DFT results

OFR2 run on MgSc3Ag2 (P4/mmm) finished: average DOS within approximately ±0.2 eV of the Fermi level = 0.871 states/eV per atom
r²SCAN run on AlPd3 (Pm-3m) finished: average DOS within approximately ±0.2 eV of the Fermi level = 0.732 states/eV per atom, mean magnitude of the group velocity on the Fermi surface = 3.769 10⁵ m/s
DFT-LDA run on ordered Cd0.6Zn0.4S0.8Se0.2 (R3m), -1.5% strain applied along the [11-20] axis finished: cell volume per atom = 22.5 Å^3/atom
r²SCAN run on FeAsF6 (R-3) (remark: not the ground state; doubtful: two programs disagree under PBEsol) finished: cell volume per atom = 13.4 Å^3/atom
rev-vdW-DF2 run on barium calcium tungstate (C2/m), +1% strain applied along the [001] axis finished: cell volume per atom = 15.1 Å^3/atom; vs lab value: unstrained Ba2CaWO6 (I4/m): volume 14.81 Å³/atom (diffraction)
r2SCAN+SOC run on CoCu5 (Cmmm) finished: average DOS within approximately ±0.2 eV of the Fermi level = 0.346 states/eV per atom, highest spin moment of any atom = 1.822 Bohr magnetons, largest absolute orbital contribution to an atom's magnetic moment = 0.071 Bohr magnetons
HSE run on ordered In0.6Al0.4P0.2As0.8 (R3m) finished: conduction-band effective mass = 0.08 m0
GGA-PBEsol run on IrPt2Ni (Pmmm) finished: compression modulus = 294 GPa
r²SCAN run on MoTaC2 (P63/mmc), on the lattice of MoVC2 finished: average DOS within approximately ±0.2 eV of the Fermi level = 0.430 states/eV per atom
MACE-MPA-0 (machine-learned potential) run on LaYCo2 (Amm2) finished: maximum phonon frequency at Γ (simulation cell) = 284.2 cm⁻¹, ΔH_mix relative to LaCo (P63/mmc) and YCo (P63/mmc) = 15.37 meV per atom
SCAN+rVV10 run on ordered Cs0.5K0.5Br0.5I0.5 (R3m), +2% strain applied along the [0001] axis finished: cell volume per atom = 45.0 Å^3/atom
MACE-MPA-0 (machine-learned potential) run on CaZn3SeTe3 (R3m), -1.6% biaxial strain parallel to (0001) finished: cell volume per atom = 30.8 Å^3/atom
GGA-PBEsol run on ScSnTe (P4/nmm), -0.5% biaxial strain parallel to (001) (remark: without LO-TO splitting) finished: top zone-centre optical mode = 200 cm⁻¹
GGA-PBEsol run on TaTi3Sb2P2 (P3m1), with the lattice vectors of ZrTi3Sb2P2 finished: min. optical phonon freq. at Γ (imag. as negative) = 88.15 cm⁻¹
PET-OMAD-S (machine-learned potential) run on CuAuSn (F-43m) finished: heat of formation = -0.05 eV/atom
HSE run on NaCuCdS2 (P3m1) finished: theoretical band gap = 1.23 eV